Simulation summary

## In2TeS4 in #12
DFT (LDA) results
remark: without LO-TO splitting
highest-frequency Γ mode without LO–TO splitting: 349 cm-1

## zinc-blende SrO
r²SCAN-L results
V/N: 21.8 Å^3/atom
experiment: SrO (Fm-3m): volume = 14.99 Å³/atom (diffraction)

## In2SnS in R-3m
DFT (LDA) results
lowest q = 0 optical phonon frequency ν_opt (minus sign if imaginary): 76.02 cm-1

## RbKO2 in #15, under uniaxial strain of +2.25% in the [001] direction
DFT-PBEsol results
remark: without LO-TO splitting
highest-frequency Γ mode without LO–TO splitting: 843 cm-1

## NbW3 in #123
DFT-r2SCAN results
DOS near E_F (about ±0.4 eV): 0.383 states/eV per atom

## TaIrCo in #194
DFT-HSE06 results
V/N: 13.6 Å^3/atom

## KLi2F3 in Immm, -1.6% biaxial strain in the (010) plane
PET-MAD-S 1.6 (machine-learned potential) results
remark: without LO-TO splitting
highest-frequency Γ mode without LO–TO splitting: 528 cm-1

## SrLaNaSSe2 in Cmcm
HISS+SOC results
V/N: 27.5 Å^3/atom

## Ni2Te in P63/mmc
DFT-r2SCAN results
density: 8.740 g/cm^3
mean NN distance: 2.498 Å
lattice parameter along the a axis: 3.762 Å
lattice constant c: 7.595 Å
mean Ni-site bond distance (CN = 7): 2.519 Å

## HfLi3CuZn in #160
HSE03+SOC results
V/N: 14.9 Å^3/atom

## Sr2InSbO6 in #12
optB88-vdW results
remark: doubtful
m_h* (harmonic average over directions): 2.041 m_e

## Li2BrClF8 in #81
DFT-PBEsol results
V/N: 15.8 Å^3/atom